Simulation summary

PBE predicts that the (100) facet of TiVO₄ (#119) (thickness t = 3.8 Å) has a work function of 4.8 eV.
PBEsol predicts that the (100) surface of AgNiIn (I4mm) (9.4 Å film) has a work function of 4.4 eV.
PBE gives the (100) facet of TiPtSi₂ (#31) (thickness t = 8.1 Å) a work function of 4.4 eV.
PBEsol gives the (110) facet of LiCaMg₂ (#123) (thickness t = 10.2 Å) a work function of 3.2 eV.
LDA predicts that the (001) facet of ordered W₀.₅Mo₀.₅ (#74) (thickness t = 4.4 Å) has a work function of 4.8 eV.
PBE gives the (101̄1) facet of heazlewoodite (trinickel disulfide) (thickness t = 12.2 Å) a work function of 4.6 eV.
vdW-DF-cx predicts that the (001) facet of Co (cobalt) (#225) (thickness t = 8.8 Å) has a work function of 4.5 eV. Experimentally, Co (fcc, Fm-3m) has a work function of 5 eV.
LDA predicts that the (0001) surface of Fe3Co2 (R-3m) (8.2 Å film) has a work function of 4.2 eV.
PBEsol predicts that the (100) facet of TaNbN (#129) (thickness t = 4.7 Å) has a work function of 3.9 eV.
LDA gives the (111) facet of Au₃Zn (#221) (thickness t = 11.6 Å) a work function of 5.3 eV.
PBEsol predicts that the (100) facet of MnP-type platinum silicide (thickness t = 11.2 Å) has a work function of 5.1 eV. Experimentally, PtSi (Pnma) has a work function of 5.4 eV (approximate mid-value of reported values).
revPBE+D3(BJ) gives the (001) facet of BaSnGe₂ (#63) (thickness t = 7.8 Å) (remark: doubtful) a work function of 3.8 eV.
PBEsol gives the (110) surface of Nb (Im-3m) (18.5 Å film) a work function of 4.6 eV. As measured, it has a work function of 4.63 eV ((110) face).
PBEsol gives the (010) facet of monoclinic niobium ditelluride (thickness t = 7.2 Å) a work function of 4.9 eV.
PBEsol gives the (100) facet of LaRhGe₃ (#107) (thickness t = 8.8 Å) a work function of 4.1 eV.
PBE+D3(BJ) predicts that an isolated sheet of ZnSiS₃ (remark: doubtful) has a work function of 6.4 eV.
LDA gives the (100) facet of NbMoAs₂ (#44) (thickness t = 10.0 Å) a work function of 4.6 eV.
vdW-DF2 predicts that the (100) facet of AgCuIn₄ (#97) (thickness t = 13.8 Å) has a work function of 3.9 eV.
PBE predicts that the (110) facet of RuRhAgAl (#216) (thickness t = 6.6 Å) has a work function of 4.8 eV.
PBEsol predicts that the (110) facet of Heusler TiCo₂Sn (thickness t = 8.5 Å) has a work function of 4.3 eV.
PBEsol gives a (010) slab of PtNiSi₂ (ca. 12 Å thick, in the ordered crystal's own setting, outermost Pt sites occupied by Co) a work function of 4.7 eV.
r2SCAN predicts that a (0001) film of HfTi3 (about 9 Å thick, with In for the outermost Hf) (remark: doubtful) has a work function of 4.4 eV.
PBE predicts that the (010) surface of PtNiGeSi (Pmc21) (17.9 Å film) has a work function of 4.7 eV.
HSE06 predicts that a (0001) slab of Sb (antimony) (≈15 Å thick, Sb → Sn substitution at the outermost Sb sites) (remark: doubtful: this k-mesh is coarse for a metal) has a work function of 4.7 eV.
PBE+D3(BJ) gives an isolated sheet of HfSnS₂Se₂ (#6) (2 ML) (remark: doubtful) a work function of 5.8 eV.
PBEsol gives the (100) facet of Nb₃V (#51) (thickness t = 8.0 Å) a work function of 3.7 eV.
PBE predicts that the (11-20) surface of TaNbP2 (P-6m2) (5.0 Å film) has a work function of 4.4 eV.
PBEsol predicts that the (100) facet of TiRuO₄ (#65) (thickness t = 9.7 Å) has a work function of 5.8 eV.
r2SCAN gives the (010) facet of ZrNb₂CN₂ (#71) (thickness t = 9.0 Å) (remark: doubtful: the k-mesh, or the interpolation on it, may be too coarse) a work function of 2.7 eV.
LDA gives the (001) surface of Ti4NbN5 (Immm) (7.5 Å film) a work function of 3.1 eV.
revPBE gives the (112̄0) facet of WC-type molybdenum phosphide (thickness t = 4.8 Å) a work function of 4.7 eV.
PBEsol gives an isolated sheet of VSe₂ (vanadium diselenide) (biaxial strain ε_∥ = +1.6%) a work function of 5.0 eV.